{"formula": "CH3SiNO", "sg": "Pnma, #62", "case": "on the lattice of CH3GeNO", "xc": "rVV10", "remark": "doubtful", "harmonic average of the effective mass of holes over crystal directions [m_e]": 3.113}
{"formula": "C4S6", "sg": "P2_1/c, #14", "xc": "PBEsol0", "calculated band gap Eg [eV]": 2.99}
{"formula": "Ba2UCrO6", "sg": "P4/mmm, #123", "case": "P4/mmm order with 33% unlike pairs", "xc": "mTASK", "highest spin magnetic moment among all atomic sites [μ_B]": 3.064}
{"formula": "Rb2VBr5", "sg": "I4mm", "case": "-2.4% uniaxial strain along [001], other dimensions held", "xc": "HSE06 hybrid DFT", "highest spin magnetic moment among all atomic sites [μ_B]": 1.993}
{"formula": "SiSn", "sg": "P6_3mc, #186", "xc": "MACE-MPA-0 (machine-learned potential)", "mean atomic volume [Å³/atom]": 27.4}
{"formula": "GeCl2Br2", "sg": "C2/c, #15", "case": "at 3 GPa", "xc": "HSE06+D3", "mean atomic volume [Å³/atom]": 26.8}
{"formula": "Mg2Y3Al", "sg": "P-3m1, #164", "xc": "HSE06 hybrid DFT", "formation energy [eV per atom]": -0.29}
{"formula": "InGaAs2", "sg": "P3m1", "case": "+2.4% biaxial strain in the (10-10) plane, other dimensions held", "xc": "OFR2", "E_strain [meV atom⁻¹]": 12.42, "average in-plane stress (tensile positive) [GPa]": 3.325}
{"formula": "Ba4Hf3O10", "sg": "I4/mmm, #139", "case": "-3% uniaxial strain along [001], other dimensions held", "xc": "DFT (PBEsol)", "E_strain [meV atom⁻¹]": 12.92, "σ_uniaxial (tensile > 0) [GPa]": -9.243}
{"formula": "MnPtFe4", "sg": "Cmmm, #65", "xc": "DFT (PBEsol)", "net magnetic moment μ [Bohr magnetons per atom]": 2.21}
{"formula": "Hf3Co4Al", "sg": "R-3m", "xc": "r2SCAN meta-GGA", "mean atomic volume [Å³/atom]": 14.8}
{"formula": "ZnScAlSeTe3", "sg": "P1, #1", "xc": "DFT (PBEsol)", "harmonic average of the effective mass of holes over crystal directions [m_e]": 0.701}
{"formula": "CaRh3Ge2", "sg": "P6/mmm, #191", "case": "-2% uniaxial strain along [0001]", "xc": "OFR2", "E_strain [meV atom⁻¹]": 6.382, "σ_uniaxial (tensile > 0) [GPa]": -4.987}
{"formula": "Fe2Co3Ge", "sg": "P-3m1", "xc": "MS1", "remark": "doubtful: it includes the strain energy of another functional's geometry", "formation energy [eV per atom]": -0.34}
{"formula": "Ca2Pt2Li", "sg": "Immm, #71", "xc": "PET-OMat-S (machine-learned potential)", "bulk modulus [GPa]": 66}
{"formula": "Tl2Cu2HfSe4", "sg": "C2/m", "xc": "PBEsol0", "calculated band gap Eg [eV]": 1.58}
{"formula": "Fe3Ni2", "sg": "P4/mmm, #123", "xc": "DFT (PBEsol)", "a-axis lattice constant [Å]": 2.444, "c-axis length [Å]": 18.11, "density ρ [g/cm^3]": 8.748, "mean nearest-neighbour distance [Å]": 2.444}
{"formula": "Ta2MnNi", "sg": "P4/mmm", "xc": "RPA@PBEsol", "remark": "doubtful: it includes the strain energy of another functional's geometry", "formation energy [eV per atom]": -0.13}
{"formula": "Cs2RbAsF6", "sg": "Fm-3m, #225", "xc": "HSE06 hybrid DFT", "calculated band gap Eg [eV]": 5.77}
{"formula": "MnCu4Hg5", "sg": "P4/mmm, #123", "case": "-1.2% biaxial strain in the (001) plane", "xc": "PBEsol+DMFT", "long-time d-shell moment in the paramagnet (maximum over sites) [μ_B]": 3.564, "max. instantaneous d moment [μ_B]": 3.664}
{"formula": "PuRu3C", "sg": "Pm-3m", "xc": "DFT (PBEsol)", "lowest optical phonon frequency at Γ (imaginary shown as negative) [cm⁻¹]": 112.7}
{"formula": "CsTiS2", "sg": "R3m, #160", "xc": "r2SCAN+rVV10", "spin polarization near the Fermi level [%]": 91.40, "highest spin magnetic moment among all atomic sites [μ_B]": 0.831}
{"formula": "niobium dioxide", "sg": "Fm-3m, #225", "xc": "LDA (VWN)", "density of states N(E) averaged over approximately EF ± 0.2 eV [states/eV per atom]": 1.200, "average electron speed at the Fermi level [10⁵ m/s]": 1.876}
{"formula": "YAg5", "sg": "C2/m, #12", "xc": "r2SCAN meta-GGA", "density of states N(E) averaged over approximately EF ± 0.2 eV [states/eV per atom]": 0.429, "polycrystalline shear modulus in the Voigt-Reuss-Hill approximation [GPa]": 18.48, "polycrystalline Young's modulus (Hill) [GPa]": 51.51, "Poisson's ratio (Hill)": 0.393, "longitudinal acoustic velocity (polycrystalline average) [km/s]": 3.417, "shear sound speed (polycrystalline) [km/s]": 1.433}
{"formula": "AgNi2Sn4", "sg": "R-3m, #166", "xc": "DFT (PBEsol)", "formation energy [eV per atom]": -0.21}
{"formula": "C17H22B10", "sg": "P-1, #2", "case": "at 1 GPa", "xc": "PBE0", "calculated smallest direct gap [eV]": 3.487}
{"formula": "Au7Cu", "sg": "Fmmm, #69", "xc": "DFT (PBEsol)", "lowest optical phonon frequency at Γ (imaginary shown as negative) [cm⁻¹]": 41.77}
{"formula": "ZnIn2SnO6", "sg": "R3, #146", "xc": "r2SCAN meta-GGA", "mean atomic volume [Å³/atom]": 12.1}
{"formula": "HfPdCuIn", "sg": "F-43m, #216", "xc": "DFT (PBEsol)", "mean atomic volume [Å³/atom]": 16.5}
{"formula": "Ir2Rh3Ag", "sg": "P3m1, #156", "xc": "SCAN+rVV10", "density of states N(E) averaged over approximately EF ± 0.2 eV [states/eV per atom]": 1.087}
{"formula": "LiCrS2", "sg": "C2/m", "measured": "LiCrS2 (P-3m1): ordered moment 2.26 μB (powder, for Cr, neutron diffraction)", "xc": "AM05", "highest spin magnetic moment among all atomic sites [μ_B]": 2.661}
{"formula": "In2Ga4SeS5", "sg": "Cm, #8", "xc": "GW (G0W0@r2SCAN)", "calculated smallest direct gap [eV]": 2.280}